First-principles data

At the DFT (r2SCAN) level, Rb2Ra2S3 (C2/m) shows a maximum zone-centre phonon frequency ω_max of the modelled cell of 209.7 cm⁻¹.

According to DFT (r2SCAN), BaGaSi (P-6m2) has a D(E) averaged from about 0.2 eV below to about 0.2 eV above EF of 0.417 states/eV per atom, a mean Fermi speed of 5.118 10⁵ m/s, an unscreened plasma energy averaged over polarisation directions of 3.488 eV, an intraband plasma frequency ωp (E ∥ ab) of 3.964 eV, a c-axis Drude plasma frequency of 2.252 eV and a direction-averaged resistivity scaling figure of merit (ρ0λ) of 22.95 10⁻¹⁶ Ω m².

According to DFT (r2SCAN), CdZn2S2Se (Imm2, no. 44) has a lattice parameter a of 3.951 Å, a b of 3.981 Å, a c-axis length of 17.09 Å, a ρ of 4.773 g/cm^3 and a ⟨dNN⟩ of 2.400 Å.

At the DFT (r2SCAN) level, ordered PbS0.75Te0.25 (C2/m, no. 12) shows a lattice parameter a of 14.35 Å, a b of 4.323 Å, a c-axis length of 7.467 Å, a ρ of 7.657 g/cm^3, a ⟨dNN⟩ of 3.021 Å and a β (conventional cell) of 99.78 deg.

At the DFT (PBEsol) level, Be2SbN3 (Cmc2_1, no. 36) (remark: without LO-TO splitting) shows an ω_max(Γ) of 760 cm⁻¹.

According to DFT (LDA), Li2GeSe3 (Cc) has a cell volume per atom of 22 Å^3/atom.

According to DFT (r2SCAN), MnAu7 (I4/mmm) has a magnetization M of 0.0 Bohr magnetons per atom.

At the HSE12s level, MgSn2As2 (C2/m) shows a cell volume per atom of 24 Å^3/atom.

According to DFT (PBEsol), V2MnRu2Ir (I4/mmm, no. 139) (remark: not the ground state) has a theoretical electronic band gap of 0.0 eV.

According to PET-OMAD-S (machine-learned potential), ordered Al0.75In0.25Te (Pm-3m, no. 221) has a K0 of 54 GPa.

At the rMS-RPBEl level, Al2NP (Pmn21) (-1.5% biaxial strain in the (001) plane) shows an energy relative to the unstrained structure of 6.468 meV atom⁻¹ and a mean in-plane stress (negative in compression) of -4.617 GPa.

At the HSEsol level, MoRu2Ni (P-6m2, no. 187) (at 4.5 GPa) shows a cell volume per atom of 13 Å^3/atom.

At the DD-r2SCANH level, Li2PbGeS4 (I-42m, no. 121) (+1.2% uniaxial strain along [001]) shows a theoretical electronic band gap of 3.4 eV. In experiments on unstrained Li2PbGeS4 (I-42m), the band gap is 2.41 eV.

According to DFT (PBEsol), SrRu2SiGe (I4mm, no. 107) (remark: doubtful: it relaxed to a cell whose proportions differ from the given one's by over 8%) has a theoretical electronic band gap of 0.0 eV.

According to DFT (r2SCAN), Zr3Co6AlIn2 (Immm, no. 71) has an average distance from In to its 8 nearest neighbors of 2.716 Å.

According to DFT (r2SCAN), Pb3Ge5 (Amm2, no. 38) (+2.25% biaxial strain in the (010) plane) has a maximum first-shell bond length around lead of 2.930 Å and an ε⊥ (normal to the (010) plane) of -2.225 %.